First-principles data

With PBEsol, we obtain for NbRuP (010) (space group Pnma) (5.6-Å-thick slab) a near-Fermi-level density of states (DOS, window half-width ≈ 0.2 eV) of 0.716 states/eV per atom. With PBEsol, we obtain for CoIn2 (101) (space group I4/mcm) (8.4-Å-thick slab) a near-Fermi-level density of states (DOS, window half-width ≈ 0.2 eV) of 0.887 states/eV per atom. With LDA, we obtain for the (010) surface of Ag2GeSTe2 (space group Cmc21) (10.9 Å film) an ionization potential (IP) of 5.29 eV. With rVV10, we obtain for IrPS3Se (space group C2/m) (remark: doubtful) an electron effective mass m* of 0.78 m₀. With PBEsol, we obtain for a Hf-on-Sc substitution in Sc2Ru3Ni (space group R-3m) (1-in-8 replacement) a substitutional energy of 0.04 eV. With PBEsol, we obtain for LiFeO3 (100) (space group Pnna) (4.8-Å-thick slab) (remark: not the ground state) a surface energy per unit area of 1.09 J m⁻². Calculations on a neutral missing Hf atom (site 2 of 3) in Hf5In3 (space group Cmmm) (In-rich limit, 32-atom supercell) with r2SCAN yield a ΔEf of 1.58 eV. With PBEsol, we obtain for a neutral Pt vacancy (site 2 of 3) in Mg2Pt5Sb (space group Pbam) (32-atom cell) a near-Fermi-level density of states (DOS, window half-width ≈ 0.4 eV) of 0.360 states/eV per atom. Calculations on a neutral V vacancy in VHfNbC3 (space group P3m1) (24-atom cell, from the pure elements) with PET-OMAD-S (machine-learned potential) yield a ΔEf of 6.09 eV. Calculations on a sheet of AsSeCl (space group P3m1) (2 layers) with mTASK yield a hole effective mass (harmonic mean over directions) of 0.867 m₀. With r2SCAN, we obtain for a (110)-oriented slab of RuCuZn2 (t ≈ 8 Å, outermost Cu atoms replaced with Ni) a work function of 4.63 eV. With PBEsol, we obtain for the (001) surface of TlTaF6 (space group Fm-3m) (9.4 Å film) a surface energy per unit area of 0.05 J m⁻². With OFR2, we obtain for Ta2PTe7I2 (space group P1) (dopants far apart) (remark: doubtful: it includes the strain energy of another functional's geometry) a defect pairing energy (negative when pairing is favourable) of -0.426 eV. With LDA, we obtain for a neutral Sb-on-Se antisite in Sb6S2Se2Te5 (space group P-1) (30-atom supercell, elemental reference states) (remark: doubtful: it includes the strain energy of another functional's geometry) a ΔEf of 1.09 eV. Calculations on Co substituting for Pd in Mg5PdZn2 (space group Fmmm) (1 in 8) with PBEsol yield a unit-cell parameter a of 9.775 angstrom, a cell parameter along the b axis of 9.869 angstrom, a c lattice constant of 12.19 angstrom, an average bond length at the dopant site (10 nearest neighbors) of 2.827 angstrom and a relative change in mean atomic volume of -0.315 %. With OFR2, we obtain for an Au-on-Cu substitution in CuAl2O4 (space group I4_1/amd) (1-in-4 replacement) a near-Fermi-level density of states (DOS, window half-width ≈ 0.4 eV) of 0.458 states/eV per atom, a spin polarization near EF of -66.54 %, a total magnetic moment per cell of 3.986 Bohr magnetons and a highest spin moment of any atom of 0.662 Bohr magnetons. With mBEEF, we obtain for Cd4GeSiO8 (space group P2/m) a calculated largest gap near EF of 1.440 eV and a calculated HOMO-LUMO energy gap ΔEHL of 1.440 eV. Calculations on La2AgGa10 (space group C2/m) with r2SCAN yield a unit-cell parameter a of 6.360 angstrom, a cell parameter along the b axis of 6.363 angstrom and a c lattice constant of 13.23 angstrom. Calculations on AgTeI (010) (space group C2/m) (4.2-Å-thick slab) with HSE06 yield an ionization potential (IP) of 5.66 eV. Calculations on Ba2LaRh (space group P4/nmm) with vdW-DF-cx (remark: doubtful: it includes the strain energy of another functional's geometry) yield a ΔEf of -0.21 eV/atom. Calculations on a (110)-oriented slab of MoPtPd (slab thickness of about 11 Å, indexed in the ordered cell, Pd atoms nearest the surface replaced with Ag) with r2SCAN yield a work function of 5.04 eV. Calculations on TiCuSb (100) (space group I4/mmm) (11.6-Å-thick slab) with r2SCAN yield a surface energy per unit area of 1.23 J m⁻². Calculations on the (10-10) surface of BaRh2In (space group R-3m) (6.7 Å film) with r2SCAN yield a surface energy per unit area of 1.17 J m⁻². With r2SCAN+SOC, we obtain for the (100) surface of SrScSb (space group P4/nmm) (9.0 Å film) a work function of 3.26 eV. Calculations on a neutral Y vacancy in YNi2Zn3 (space group P6/mmm) (36-atom cell, from the pure elements) with PBEsol yield a ΔEf of 4.22 eV. With r2SCAN+SOC, we obtain for a neutral missing Nb atom in TaNbRu6 (space group I4/mmm) (32-atom supercell, elemental reference states) (remark: doubtful: it includes the strain energy of another functional's geometry) a ΔEf of 4.31 eV. With mBEEF, we obtain for a 2D slab of HgTeCl (space group P-1) (1-layer-thick film) (remark: doubtful: it includes the strain energy of another functional's geometry) a ΔEf of -0.43 eV/atom. With HSE06, we obtain for PbN3Br (010) (space group Pnma) (4.2-Å-thick slab) a calculated minimum direct band gap of 3.903 eV. With MACE-MPA-0 (machine-learned potential), we obtain for Y substituting for Sc (10-fold site) in Sc2RuZn4 (space group P4/nmm) (1 in 8) a substitutional energy of 0.70 eV. With HSE06, we obtain for tetragonal Ba2YTaO6 a calculated largest gap near EF of 5.060 eV and a calculated HOMO-LUMO energy gap ΔEHL of 5.060 eV. As measured, Ba2YTaO6 (Fm-3m) has a band gap of 4.6 eV (powder, diffuse reflectance). Calculations on Na2CaBr4 (space group C2/m) with PBEsol yield a theoretical density of 3.231 g cm⁻³, a mean distance to the closest neighbouring atom of 2.853 angstrom, a unit-cell parameter a of 14.77 angstrom, a cell parameter along the b axis of 4.233 angstrom, a c lattice constant of 7.420 angstrom and a lattice parameter β (conventional cell) of 116.0 deg. Calculations on Co substituting for Ni in inverse spinel NiFe2O4 (space group Imma) (1 in 4) with r2SCAN yield a unit-cell parameter a of 5.945 angstrom, a cell parameter along the b axis of 5.901 angstrom, a c lattice constant of 8.300 angstrom, an average bond length at the dopant site (6 nearest neighbors) of 1.927 angstrom and a relative change in mean atomic volume of -1.310 %.